DFT results

Formula  Symmetry  System  measured  Theory  Remark  Result
YRu2GeSi  I4mm, #107  -  -  DFT-HSE06  doubtful: the average over energy may be far from the value at the Fermi level itself, and can even change the other way  electronic DOS in a window of about ±0.2 eV centered on the Fermi energy 0.356 states/eV per atom
TaRhNi  P63/mmc, #194  -  -  DFT (LDA)  -  mean atomic volume 13.4 Å³/atom
BaAg2Se2  I41/amd, #141  -  -  DFT-HSE06  -  theoretical band gap 2.82 eV
AgCuZn2  I-4m2, #119  -  -  DFT-HSE06  -  electronic DOS in a window of about ±0.2 eV centered on the Fermi energy 0.208 states/eV per atom; mean Fermi velocity ⟨vF⟩ 13.68 10⁵ m/s
Sc6O  P-31m  -1.5% uniaxial strain along [0001]  -  DFT-r2SCAN  -  frequency of the lowest Γ-point optical mode (negative values denote imaginary frequencies) 154.7 cm-1
Ba3Ti2S7  I4/mmm, #139  external pressure of 0.5 GPa  -  DFT-PBEsol  -  a-axis lattice constant 4.720 angstrom; unit cell dimension c 24.90 angstrom; density 4.383 g/cm³; avg. NN distance rNN 2.578 angstrom; minimum first-shell distance around Ba 3.082 angstrom; longest Ba–X distance (X = first-shell neighbor) 3.356 angstrom
Na2MnSnI6  R3, #146  -  -  DFT-r2SCAN  without LO-TO splitting  ω_max(Γ) 147 cm-1
K2NiF4-type barium orthostannate  -  uniaxially strained by +4.5% along [100], zero transverse strain  -  DD-r2SCANH  -  theoretical band gap 4.96 eV
Ga4Al3As3Sb4  R3m, #160  -  -  DFT-PBEsol  -  E_form -0.19 eV/atom
Sr2LaBiO6  R-3  on the lattice of Ca2LaBiO6  -  DFT-HSE06  -  theoretical band gap 4.15 eV
LaAgPt2In2  Cccm, #66  -  -  DFT-PBEsol  -  frequency of the lowest Γ-point optical mode (negative values denote imaginary frequencies) -61.71 cm-1
CsRb5Au2Br4  C2/m, #12  biaxially strained by -0.5% in the (001) plane  -  DFT-PBEsol  without LO-TO splitting  ω_max(Γ) 89 cm-1
Mg2TeSe  Pmc21, #26  -  -  PBEsol+D3  -  theoretical band gap 2.23 eV
LaCuGa6  P4/mmm, #123  at the lattice parameters of LaAgGa6  -  DFT-PBEsol  -  300 K lattice-scattering resistivity in the basal plane 16.92 uOhm cm; phonon-induced electrical resistivity in the c direction at 300 K 31.03 uOhm cm; electron-phonon coupling strength λ 0.364; 300 K electron mean free path 10.77 nm
Ga6AlAsSb6  Imm2  -  -  SG4  doubtful: the gap is so narrow that the bands may be inverted  hole effective mass (harmonic mean over directions) 0.053 m₀
FrLiHgS2  I-4m2  -  -  DFT-r2SCAN  without LO-TO splitting  ω_max(Γ) 292 cm-1
Mg2ZnN2  C2/m, #12  -  -  DFT-HSE06  -  K0 102 GPa
RbCuO  Cmcm, #63  -  RbCuO (I4/m): volume = 22.12 Å³/atom (diffraction)  DFT-PBEsol  -  mean atomic volume 23.1 Å³/atom
CuAgCoBr4  I-4, #82  +1.5% axial strain in the [110] direction  -  r2SCAN+rVV10  -  total magnetic moment per atom 0.43 μB per atom
Rh5Ge3  Cmmm  -  -  DFT-r2SCAN  -  frequency of the lowest Γ-point optical mode (negative values denote imaginary frequencies) -71.49 cm-1
ZnHgS2  Pmn21  -  -  PET-OMAD-S (machine-learned potential)  -  polycrystalline shear wave velocity 1.658 km s⁻¹; Debye temperature ΘD from the average sound velocity 195.2 K
A15 V3Ge  Pm-3n  -1% uniaxial strain along [001]  -  HSE12s  -  frequency of the lowest Γ-point optical mode (negative values denote imaginary frequencies) 110.5 cm-1
ScAl5N6  P3m1  -1.5% biaxial strain in the (0001) plane  -  DFT-HSE06  -  theoretical smallest valence-to-conduction band gap at the same k-point 4.164 eV
BaSWO6  P3, #143  -  -  DFT-PBEsol  -  frequency of the lowest Γ-point optical mode (negative values denote imaginary frequencies) 62.37 cm-1